La2AlBr3 (P-3m1) | r²SCAN (remark: the magnetic order is undecided) | largest atomic moment 0.20 μB | magnetisation 0.04 T | size of the spin polarisation at Fermi level 4 %
LiCo2B2 (I4/mmm) | r²SCAN | largest atomic moment 0.69 μB | magnetisation 0.00 T | size of the spin polarisation at Fermi level 0.00 % | lead of parallel spins over the best other order -16 meV per magnetic atom
Mg4FeRh5 (P4/mmm) | r²SCAN | largest atomic moment 3.46 μB | magnetisation 0.37 T | size of the spin polarisation at Fermi level 3 % | lead of parallel spins over the best other order 17 meV per magnetic atom
Y4RhH12 (Im-3m) | r²SCAN | largest atomic moment 0.57 μB | magnetisation 0.20 T | size of the spin polarisation at Fermi level 20 %
Fe4CoNi (C2/m) | r²SCAN | largest atomic moment 2.86 μB | magnetisation 2.33 T | size of the spin polarisation at Fermi level 71 % | lead of parallel spins over the best other order 163 meV per magnetic atom
GdAlNb2O6 (C2/m) | r²SCAN (remark: the magnetic order is undecided) | largest atomic moment 6.86 μB | magnetisation 0.65 T | lead of parallel spins over the best other order 0.0 meV per magnetic atom
Co2FeSi (Fm-3m) | r²SCAN | largest atomic moment 3.10 μB | magnetisation 1.59 T | size of the spin polarisation at Fermi level 71 % | lead of parallel spins over the best other order 185 meV per magnetic atom; vs measured: ordered moment = 2.6 μB (L2_1 full Heusler, for Fe, 300 K, XMCD at L2), saturation magnetisation = 1.508 T (L21)
V2Be3Zn (P63/mmc) | r²SCAN | largest atomic moment 0.65 μB | magnetisation 0.00 T | size of the spin polarisation at Fermi level 0.00 % | lead of parallel spins over the best other order -8 meV per magnetic atom